Simulation summary

formula	space group	case	functional	remark	result	measured
wurtzite AlSb	-	on the lattice of GaSb	DFT (PBEsol)	-	B0 61 GPa	unstrained AlSb (zincblende, F-43m): bulk modulus = 58.2 GPa
Ti2Te3S	-	two-dimensional crystal, on the lattice of Mo2Te3S	PW91	-	theoretical Eg 0.00 eV	-
o-HfO2	Pca21	-	DFT (PBEsol)	-	ε(0) 21.4	HfO2 (orthorhombic ferroelectric, Pca21): static permittivity = 30 (approximate value, polycrystalline film)
W5Ta5N12	P321	-	WC	-	DOS near EF (about ±0.4 eV) 0.354 states/eV per atom	-
Al7As4Sb3	R3m	-4.5% biaxial strain in the (0001) plane	rev-vdW-DF2	doubtful: the gap is so narrow that the bands may be inverted	directionally averaged hole effective mass (harmonic mean) 0.310 mₑ	-
AlInPAs	P3m1	-2.4% biaxial strain in the (0001) plane	GFN1-xTB (tight binding)	without LO-TO splitting	ω_max(Γ) 428 1/cm	-
c-BP	-	-1.5% uniaxial strain along [111]	DFT-LDA	-	atomic volume 11.2 A^3/atom	unstrained BP (F-43m): volume = 11.77 Å³/atom (diffraction)
Ga4P2AsSb	Pmm2	-	SevenNet-l3i5 (machine-learned potential)	-	atomic volume 23.5 A^3/atom	-